Calculated properties

HSE06 gives a (100)-oriented tetragonal Cu₂S₄SiSr surface in I-42m (15.3 Å slab) a theoretical E_gap of 2.53 eV. When bulk Cu2S4SiSr (P3121) is measured, the band gap is 3.04 eV (powder, 295 K, diffuse reflectance).

HSE06 predicts that a (10-10)-oriented rhombohedral Cl₆LiTiTl₂ surface in R-3 (8.0 Å slab) has a theoretical E_gap of 1.88 eV.

MVS gives tetragonal Al₃CuRu in I4mm a theoretical E_gap of 0.00 eV.

LDA gives rhombohedral PtS₆SnTi in R3 a theoretical E_gap of 0.46 eV.

optB88-vdW gives a (100)-oriented monoclinic AlGa₄N₃P₂ surface in C2 (3.8 Å slab) (remark: doubtful: the gap is so narrow that the bands may be crossed or inverted) a theoretical E_gap of 0.11 eV.

HSE06 gives a (110)-oriented cubic CoRuY₂ surface in Fm-3m (14.1 Å slab) a theoretical E_gap of 0.00 eV.

SG4 predicts that monoclinic Pt₃SSe₃Te₂ in Cm has a theoretical E_gap of 0.00 eV.

HSE06 gives the (10-10) surface of CaCu2Si in P63/mmc (3.5 Å film) a theoretical E_gap of 0.00 eV.

BEEF-vdW predicts that a (100)-oriented orthorhombic ordered CdS₀.₄Se₀.₆ surface in Imm2 (8.5 Å slab) has a theoretical E_gap of 1.52 eV.

PBEsol predicts that a (10-10)-oriented hexagonal CaPbZn surface in P6₃mc (12.2 Å slab) has a theoretical E_gap of 0.00 eV.

r²SCAN+D3(BJ) gives the (100) surface of Ti2Al in Pnma (10.2 Å film) a theoretical E_gap of 0.00 eV.

HISS predicts that a (001)-oriented monoclinic GaIn₂Sb₃ surface in C2/m (16.8 Å slab) has a theoretical E_gap of 0.00 eV.

HSE12 gives a (100)-oriented tetragonal Br₅Fr₂NbSe surface in I4mm (7.6 Å slab) a theoretical E_gap of 2.97 eV.

HSE06 gives a (100)-oriented orthorhombic Ir₂Ni surface in Immm (12.1 Å slab) a theoretical E_gap of 0.00 eV.

HSE06 predicts that a (010)-oriented orthorhombic AgRh₂Zn₃ surface in Cmmm (6.3 Å slab) has a theoretical E_gap of 0.00 eV.

HSE06+D3(BJ) gives a 2D sheet of monoclinic ordered MoS₀.₆Se₁.₄ in Cm (1-layer) a theoretical E_gap of 1.98 eV.

evGW0@r²SCAN predicts that monoclinic Al₃As₃BP in Cm has a theoretical E_gap of 1.85 eV.

HSE06 predicts that the (100) surface of Mo2RuNi in I4/mmm (7.6 Å film) has a theoretical E_gap of 0.00 eV.

HSE06 gives hexagonal calcium ruthenium trioxide in P6₃22 a theoretical E_gap of 0.00 eV. As measured, CaRuO3 (Pnma) has a band gap of 0 eV (a metal, no gap).

HSE06 gives trigonal Au₂CoGa₂ in P3m1 a theoretical E_gap of 0.00 eV.

HSE06 predicts that tetragonal Al₄As₃GaSb₂ in I-4m2 has a theoretical E_gap of 1.53 eV.

HSE06 gives orthorhombic Ge₂Rh₅Si in Pbam a theoretical E_gap of 0.00 eV.

HSE06 predicts that a (11-20)-oriented trigonal BiBr₆CdCs surface in P312 (3.6 Å slab) has a theoretical E_gap of 3.56 eV.

HSE12 predicts that a (100)-cut slab of Au₂CaIn₂ (thickness t ≈ 9 Å (ordered-cell indices)) has a theoretical E_gap of 0.00 eV.